Calculated properties

We ran DFT (LDA) on Pd1 Si1 W1 in P-62m and found that its atomic volume is 13.9 Å3/atom.

When Al4 Ni3 Ru1 in Im-3m is calculated with DFT (r2SCAN), the atomic volume is 12.2 Å3/atom.

When alpha-Ti is calculated with PET-OMAD-S (machine-learned potential), the atomic volume is 16.7 Å3/atom. Experimentally, Ti (P63/mmc) has a volume of 17.66 Å³/atom (diffraction).

When Al1 Ga1 In2 P4 in P-42m is calculated with DFT-PBEsol, the atomic volume is 22.7 Å3/atom.

We ran MACE-MPA-0+D3(BJ) (machine-learned potential) on tetradymite-type Sb2SeTe2 and found that its atomic volume is 29.8 Å3/atom. When it is measured, the volume is 30.32 Å³/atom (302 K, diffraction).

We ran DFT (r2SCAN) on O6 Sr2 Ti1 Zr1 in I4/m and found that its atomic volume is 12.9 Å3/atom.

When cubic GaP is calculated with DFT (LDA), the atomic volume is 19.9 Å3/atom. Experiment gives GaP (F-43m) a volume of 20.24 Å³/atom (diffraction).

We ran MACE-MPA-0 (machine-learned potential) on orthorhombic MgSiN2 in Pna21 and found that its atomic volume is 10.9 Å3/atom.

We ran MACE-MPA-0 (machine-learned potential) on Ag8 K2 Se3 Te3 in Pmm2 and found that its atomic volume is 26.7 Å3/atom.

We ran PBE+D4 on Cd2Ca2AsPCl2 in Pmm2 and found that its atomic volume is 27.8 Å3/atom.

When Bi4 In1 Sb1 Te9 in Cm is calculated with MACE-MPA-0+D3(BJ) (machine-learned potential), the atomic volume is 32.9 Å3/atom.

When Al3 Ge1 in P6_3/mmc is calculated with PBE+D3(BJ), the atomic volume is 16.5 Å3/atom.

When Mn2 Nb2 O7 in C2/m is calculated with MACE-MPA-0 (machine-learned potential) (remark: not the ground state), the atomic volume is 14.8 Å3/atom.

When TiSSe in P3m1 is calculated with PBE+D3(BJ), the atomic volume is 19.3 Å3/atom.

When alpha-Bi2Te3 is calculated with r2SCAN+D3(BJ), the atomic volume is 34.9 Å3/atom. In the lab, Bi2Te3 (R-3m) shows a volume of 33.95 Å³/atom (diffraction).

When In1 S1 in P6_3/mmc is calculated with vdW-DF-C09, the atomic volume is 26.2 Å3/atom. Measurements on In1 S1 (Pnnm) find a volume of 23.29 Å³/atom (diffraction).